Calculated properties

formula  symmetry  case  theory  remark  result  lab value
HfTaTi₂O₈  Pmmm  -  PBEsol  -  V/N 11.3 Å³/atom  -
aktashite (Cu₆Hg₃As₄S₁₂)  -  ε_[0001] = -3%, uniaxial  PET-MAD-S 1.6+D3(BJ) (machine-learned potential)  -  V/N 19.8 Å³/atom  unstrained Cu6Hg3As4S12 (R3): volume = 20.31 Å³/atom (diffraction)
PbSnO₂  P4mm  -  rev-vdW-DF2  -  bulk modulus 36 GPa  -
K₂HfF₆  C2/c  ε_biax = -1% in the (001) plane  PBEsol  -  cell parameter a 6.451 Å; b-axis lattice constant 11.29 Å; length of lattice vector c 6.893 Å; ρ 4.906 g/cm³; mean nearest-neighbour distance 2.190 Å; smallest first-neighbour distance of hafnium 2.022 Å  K2HfF6 (C2/c): a = 6.592, b = 11.485, c = 6.91 Å (diffraction, on the paper's own axes); unstrained K2HfF6 (C2/c): density = 4.76 g/cm³
GaAl₃O₆  Pm  +2.4% biaxial strain parallel to (001), zero out-of-plane strain  PET-OMAD-S (machine-learned potential)  -  strain energy 18.50 meV/atom; average of the two in-plane principal stresses (tension taken as positive) 12.36 GPa  -
LaCu₂Si₂  I4/mmm  -  PBE  -  formation energy -0.59 eV per atom  -
Ti2SiO6  C2  -2% uniaxial strain along [001]  PBE  -  theoretical Eg (direct) 3.589 eV  -
KLaTiO₄  P4/nmm  ε_biax = +0.8% in the (001) plane  PBEsol  -  V/N 14.1 Å³/atom  unstrained KLaTiO4 (P4/nmm): volume = 14.20 Å³/atom (298 K, diffraction)
ZrSnS₄  -  sheet  PBE  -  CBM depth below vacuum 6.28 eV  -
Mg₂TiSiO₆  R3  -  RPBE  -  theoretical Eg (direct) 3.393 eV  -
WMo2  P-3m1  -  PET-OMat-S (machine-learned potential)  -  V/N 15.9 Å³/atom  -
LaLuAl2O6  P-3m1  at 5 GPa  PBEsol  -  V/N 11.8 Å³/atom  -
PbSrHfZrO6  F-43m  -  LDA  doubtful  direction-averaged hole mass mh (harmonic mean) 1.450 m_e  -
NiAs-type CrTe  -  ISPIN = 1  PW91  -  DOS within ~0.4 eV of EF 1.040 states/eV per atom  -
rocksalt NaBr  Fm3̄m  ε_biax = -1.2% in the (001) plane  PBEsol  -  εs 6.3  unstrained NaBr (B1, Fm-3m): static permittivity = 6.1 (at 2 MHz)
cubic GaN  -  at 3 GPa  GFN1-xTB (tight binding)  -  V/N 12.5 Å³/atom  GaN (P63mc) at ambient pressure: volume = 11.52 Å³/atom (diffraction)
LaIr₃Si₂  P6/mmm  -  rVV10  doubtful  DOS within ~0.2 eV of EF 0.316 states/eV per atom  -
PbSnSe₃  -  sheet, εyy = +2.4%, other strain components zero, y in-plane and ⊥ shortest lattice vector  PBE  -  theoretical Eg 0.00 eV  -
Ga3P2As  P3m1  -  GW (G₀W₀@PBE)  -  theoretical Eg 1.78 eV  -
Y₃Pd₄  R3̄  at 2 GPa  r2SCAN  -  DOS within ~0.4 eV of EF 0.479 states/eV per atom  -
rhombohedral BaTiO3  R3m  -  rigid-ion Morse (force field)  doubtful  V/N 12.8 Å³/atom  volume = 12.84 Å³/atom (diffraction)
YbSi  Cmcm  -  r2SCAN  -  longest center-to-vertex distance in the Si coordination polyhedron 2.425 Å  -
hexagonal CdH₂O₂  -  ε_[112̄0] = +3%, uniaxial  LDA  -  direction-averaged hole mass mh (harmonic mean) 1.044 m_e; strain energy 2.235 meV/atom; applied uniaxial stress (σ > 0 for tension) 2.569 GPa  -
RuGe  Pm3̄m  -  PET-OMat-S (machine-learned potential)  without LO-TO splitting  ω_max(Γ) 157 cm^-1  -
Nb₃WSi₈  Immm  -  LDA  -  DOS within ~0.4 eV of EF 0.288 states/eV per atom  -
Ag₃Ni₂In  P6̄m2  ε_biax = +1% in the (0001) plane  SevenNet-l3i5 (machine-learned potential)  -  strain energy 1.357 meV/atom; average of the two in-plane principal stresses (tension taken as positive) 1.260 GPa  -
AgCo₂  P3̄m1  -  PBE  without LO-TO splitting  ω_max(Γ) 278 cm^-1  -
Zr₆CN₅  C2/m  ε_biax = +0.5% in the (010) plane  PBE  -  DOS within ~0.4 eV of EF 0.301 states/eV per atom; strain energy 1.082 meV/atom; average of the two in-plane principal stresses (tension taken as positive) 2.845 GPa  -
LuAl₃O₆  R3  -  WC  doubtful: it includes the strain energy of another functional's geometry  formation energy -3.14 eV per atom  -
Mo₃Mn₃IrPt  Pm  ε_biax = +3% in the (001) plane  LDA  -  DOS within ~0.2 eV of EF 1.163 states/eV per atom; strain energy 35.29 meV/atom; average of the two in-plane principal stresses (tension taken as positive) 13.94 GPa  -
LiBiPCl  Pmn2₁  -  PBEsol  -  lowest zone-center optical phonon frequency (negative if imaginary) 46.60 cm^-1  -
PrN  Fm-3m  +1% biaxial strain in the (001) plane, other dimensions held  PBEsol  -  DOS within ~0.2 eV of EF 3.468 states/eV per atom; average Fermi velocity 0.590 10⁵ m/s; spin polarization around the Fermi energy 93.93 %; largest atomic spin magnetic moment 1.703 Bohr magnetons; strain energy 2.785 meV/atom; average of the two in-plane principal stresses (tension taken as positive) 3.280 GPa  -